Q: What does SevenNet-l3i5+D3(BJ) (machine-learned potential) give for In2SbAs (P-4m2) (-1% uniaxial strain along [110])?
A: The elastic strain energy is 0.311 meV atom⁻¹ and the longitudinal stress in uniaxial tension (+) or compression (−) is -0.309 GPa.

Task: estimate the TM result for CoNi5 (Cmmm).
Answer: electronic DOS in a window of about ±0.2 eV centered on the Fermi energy 1.200 states/eV per atom, spin polarization near the Fermi level -74.65 % and highest spin magnetic moment among all atomic sites 1.761 μB

Task: estimate the TASK result for La2Ni4InSi3 (P-4m2).
Answer: computed band gap E_g 0.0 eV

Task: estimate the DFT-PBEsol result for KCd4Bi3 (P4/mmm).
Answer: softest optical mode frequency at q = 0 (negative if unstable) -32.64 1/cm, reflectivity R(λ = 589 nm) 53.22 %, index of refraction at 589 nm 3.801, imaginary refractive index (589 nm) 3.074, index of refraction at 193 nm 0.515 and imaginary refractive index (193 nm) 1.692

Q: What does hybrid DFT (HSE06) give for ScAgHfSe4 (Imma)?
A: The computed E_g^dir is 1.121 eV and the hole eff. mass (directional harmonic avg.) is 0.320 m₀.

Q: What does DFT (r2SCAN) give for TiNi3Ge2 (P6_3/mmc)?
A: The a is 4.005 Å, the unit cell dimension c is 10.86 Å, the ρ is 8.128 g/cm3, the mean distance to the closest neighbouring atom is 2.425 Å, the smallest first-neighbour distance of titanium is 2.655 Å and the longest Ti bond length in the first coordination shell is 2.823 Å.

Task: estimate the hybrid DFT (HSE06) result for Cd3BeS2Te2 (Pm) (+1.5% equibiaxial strain in (001)).
Answer: longest Te bond length in the first coordination shell 2.908 Å and strain component in the direction normal to (001) -1.049 %

Q: What does DFT-PBEsol give for Co2NiPt2 (R3m) (remark: doubtful: the cell is unstable against strain in DFT)?
A: The elastic stiffness constant C11 is 361.7 GPa, the elastic stiffness constant C12 is 206.2 GPa, the elastic stiffness constant C13 is 152.6 GPa, the elastic stiffness constant C33 is 402.9 GPa and the elastic stiffness constant C44 is -4.69 GPa.

Q: What does hybrid DFT (HSE06) give for CdZrO3 (cadmium zirconate) (R-3)?
A: The ΔH_f is -2.6 eV atom⁻¹.

Task: estimate the PET-MAD-S 1.6 (machine-learned potential) result for CrB-type niobium monoboride (Cmcm) ((001) in-plane biaxial strain of +2.25%, no out-of-plane cell relaxation).
Answer: elastic strain energy 21.27 meV atom⁻¹ and avg. in-plane stress (+ = tension) 12.79 GPa

Q: What does DFT (r2SCAN) give for Na4SeO5 (I4) (in the unit cell of Na4TeO5)?
A: The average electron effective mass is 0.54 m₀.

Q: What does DFT-PBEsol give for a nanosheet of SnMoS4?
A: The workfunction is 5.8 eV.

Q: What does DFT (r2SCAN) give for Pb2GeSiP4 (I-4) (on the lattice of Hg2GeSiP4)?
A: The mean distance to the closest neighbouring atom is 2.297 Å and the ⟨d_NN⟩ (Pb site, 4-fold coordination) is 2.694 Å.

Task: estimate the DFT-PBEsol result for Lu2NO (Fd-3m).
Answer: electronic DOS in a window of about ±0.4 eV centered on the Fermi energy 0.220 states/eV per atom and ΔE vs. R-3m order 0.446 meV atom⁻¹

Task: estimate the DFT-PBEsol result for PtBi2SnO6 (R3) (in the unit cell of PtIn2SnO6).
Answer: electronic DOS in a window of about ±0.2 eV centered on the Fermi energy 0.348 states/eV per atom

Task: estimate the DFT-PBEsol result for PdTl2F5 (P4/mmm).
Answer: electronic DOS in a window of about ±0.2 eV centered on the Fermi energy 0.067 states/eV per atom

Q: What does r2SCAN+rVV10 give for ordered HfS0.5Se1.5 (Pm)?
A: The average electron effective mass is 0.50 m₀.

Q: What does MACE-MPA-0 (machine-learned potential) give for In5AlSb3As3 (P3m1) (remark: without LO-TO splitting)?
A: The top zone-centre optical mode is 295 1/cm.

Q: What does r2SCAN+D3(BJ) give for C10H8Cl2AgI2N2 (P-1) (-3.6% equibiaxial strain in (001))?
A: The V/N is 13 Å³ per atom.

Task: estimate the DFT (r2SCAN) result for Cs4CdZnSn2 (C2/m).
Answer: ⟨d_NN⟩ (Sn site, 2-fold coordination) 2.677 Å

Q: What does DFT-PBEsol give for Ta4ReWMnCr (Pmm2)?
A: The ΔH_f is -0.2 eV atom⁻¹.

Q: What does rVV10 give for C26H18Se2 (P-1) (at 2 GPa) (remark: doubtful: the cell isn't fully relaxed)?
A: The average electron effective mass is 5.56 m₀.

Task: estimate the DFT-PBEsol result for Rb2CaF2I2 (I4/mmm).
Answer: average electron effective mass 0.33 m₀

Q: What does DFT-PBEsol give for BaPbZr2O6 (Amm2)?
A: The softest optical mode frequency at q = 0 (negative if unstable) is 47.81 1/cm.

Q: What does MS0 give for Cu2GeS3 (copper germanium sulfide) (Cm) (ordered Cm structure) (remark: doubtful: it includes the strain energy of another functional's geometry)?
A: The ΔH_f is -0.2 eV atom⁻¹.
In experiments on Cu2GeS3 (Cc), the formation enthalpy is -213.7 kJ/mol (298 K, EMF with Cu4RbCl3I2 solid electrolyte).

Task: estimate the DFT-PBEsol result for YPO4 (yttrium phosphate) (I4_1/amd).
Answer: V/N 10 Å³ per atom
In the lab, it shows a volume of 11.94 Å³/atom (diffraction).

Q: What does MS0 give for Cs2SrSe2O8 (R-3m)?
A: The ΔH_f is -1.7 eV atom⁻¹.

Q: What does SevenNet-0 (machine-learned potential) give for ordered W0.25Mo0.75N (C2/m) (remark: without LO-TO splitting)?
A: The top zone-centre optical mode is 713 1/cm.

Task: estimate the MGGAC result for Li3NbO4 (I-43m).
Answer: computed E_g^dir 4.770 eV

Task: estimate the MGGAC result for BaVMnP2 (I-4m2) (-2.25% biaxial strain in the (001) plane) (remark: doubtful).
Answer: net magnetic moment μ 0.4 μ_B/atom

Q: What does HISS give for Ag2CuAl2 (I4/mmm) (remark: without LO-TO splitting)?
A: The top zone-centre optical mode is 289 1/cm.

Task: estimate the HSE06+D3(BJ) result for C14H12F12I2N2 (P-1) (at 4 GPa).
Answer: computed band gap E_g 5.1 eV